DFT results

Task: estimate the BEEF-vdW result for a (100)-oriented monoclinic TaW₅ surface (space group C2/m, #12) (9.5 Å thin film).
Answer: WF 4.4 eV

Task: estimate the HSE06 result for Mn substituting for Ti in Ti2In (space group I4/mmm) (1 in 18).
Answer: substitution energy E_sub 1.9 eV

Task: estimate the PBEsol result for PtNi2Si3 (space group R3m).
Answer: N(E) within ~0.4 eV of EF 0.414 states/eV per atom

Q: What does r2SCAN give for monoclinic K₂OsBr₆ (space group C2/m, #12)?
A: The average volume per atom is 31 Å³/atom.
As measured, K2OsBr6 (Fm-3m) has a volume of 30.35 Å³/atom (diffraction).